Calculated properties

DFT (PBE) gives AuRuC2O6 [R-3] a magnetic moment of 0.10 Bohr magnetons per atom.
WC predicts that CsRbCd2F6 [Fm-3m] (remark: doubtful) has a directional harmonic mean hole mass ⟨1/m_h*⟩⁻¹ of 1.042 m_e.
DFT (PBE) predicts that SnSiO4 [Cmmm] (remark: doubtful: it includes the strain energy of another functional's geometry) has an E_f of -1.92 eV per atom.
DFT (PBEsol) gives NbSiC2 [P3m1] (38% unlike-species pairs, P3m1 ordering) a volumetric mass density of 4.961 g/cm³, an average nearest-neighbor distance of 1.957 Å, an a of 3.198 Å and a lattice constant c of 21.92 Å.
optB88-vdW gives WZrTe4 [P-6m2] an electronic DOS in a window of about ±0.2 eV centered on the Fermi energy of 0.259 states/eV per atom.
DFT (PBE) predicts that TiS [P63/mmc] (-0.5% uniaxial strain parallel to [0001]) has a V/N of 14.8 Å^3/atom. Experimentally, unstrained TiS (P63/mmc) has a volume of 15.18 Å³/atom (diffraction).
PBE+D3(BJ) gives InTe [P63/mmc] (-3.6% biaxial strain in the (0001) plane) (remark: without LO-TO splitting) a highest optical phonon frequency at Γ of 213 cm^-1.
DFT (PBEsol) gives LuTaCl8 [P2] (remark: doubtful: it includes the strain energy of another functional's geometry) an E_f of -1.81 eV per atom.
GW (G0W0 from PBE) gives zinc blende AlAs (-1.5% uniaxial strain parallel to [111]) a theoretical band gap E_g of 1.90 eV. Measurements on unstrained AlAs (F-43m) find a band gap of 2.16 eV.
DFT-LDA predicts that SnGe9 [Imm2] (+0.8% uniaxial strain along [001]) has an electronic DOS in a window of about ±0.2 eV centered on the Fermi energy of 0.028 states/eV per atom, a strain-induced change in total energy of 0.407 meV/atom and a uniaxial stress (+ tensile, − compressive) of 0.675 GPa.
DFT (PBEsol) gives Na4BaS2Cl2 [P4/mmm] a bulk elastic modulus of 23 GPa.
SevenNet-l3i5 (machine-learned potential) gives HfTa3O8 [C2/m] (remark: without LO-TO splitting) a highest optical phonon frequency at Γ of 600 cm^-1.